Calculated properties

Sn2SiS4 in P2_1/c by r2SCAN+rVV10 → formation enthalpy -0.62 eV/atom
LiCa3Mg5P5S in P3m1, gap: G0W0, wavelength: 589, thickness: 500 by r2SCAN with independent particles and G0W0's gap, at 589 nm → index of refraction at λ = 589 nm (if hν is below the direct bandgap) 2.57, birefringence at 589 nm (if below the direct band gap) 0.034
ZrNb2SnH6 in I4/mmm, (105) surface by r²SCAN → surface energy per unit area 0.98 J m-2
InGa3Se4 in Pnma by r2SCAN+rVV10 → shear modulus μ 19 GPa, modulus of elasticity 47 GPa
NaBC in P6_3/mmc by r2SCAN+rVV10 → shear modulus μ 121 GPa, modulus of elasticity 285 GPa
Al2SiO5 in I41/amd, temperature: 300 by Boltzmann equation in r2SCAN → direction-averaged lattice contribution to the thermal conductivity at 300 K from Boltzmann transport theory at the r2SCAN level 19.35 W m-1 K-1, smallest principal value of the lattice thermal conductivity tensor at 300 K calculated with the r²SCAN functional 9.70 W m-1 K-1, κ_L,max/κ_L,min at 300 K (r2SCAN, BTE) 2.50, average frequency-normalised phonon linewidth at 300 K (Boltzmann transport, r2SCAN) 1.56 %, off-diagonal fraction κ_OD/κ_L at 300 K (BTE, r2SCAN) 5.35 % [observed: Al2SiO5 (sillimanite, Pnma): thermal conductivity 9.09 W/(m K) (polycrystal, 298 K)]
trirutile Al2TeO6 by r²SCAN → net spin moment 0.00 μB/atom
Y2Si2O7 in Cm by r²SCAN → formation enthalpy -3.28 eV/atom
La2O in P4/mmm by r²SCAN → mean atomic volume 23.1 Å³/atom
TlLa2VMo2O12 in P4/nbm by r²SCAN → mean atomic volume 14.8 Å³/atom
Zr4N3 in P6_3/mmc by r²SCAN → bulk resistivity at room temperature 54.1 μΩ-cm
NaLiTlBi in P4/nmm by HSE → calculated direct band gap 0.47 eV
Mg2TiO3 in R-3m by r²SCAN → max. principal κ_L (300 K, BTE, r2SCAN) 42.61 W m-1 K-1, r2SCAN gain in phonon thermal conductivity at 300 K with all elements monoisotopic 16.4 %
Rb2Se2O7 in C2/c, (100) surface by r²SCAN → ionisation energy 7.18 eV
Rb4SnO4 in P-1 by r²SCAN → mean atomic volume 22.6 Å³/atom [observed: volume 22.45 Å³/atom (293 K, diffraction)]
HoMgRuH6 in F-43m by linear response in r2SCAN → electron-phonon coupling constant λ 1.30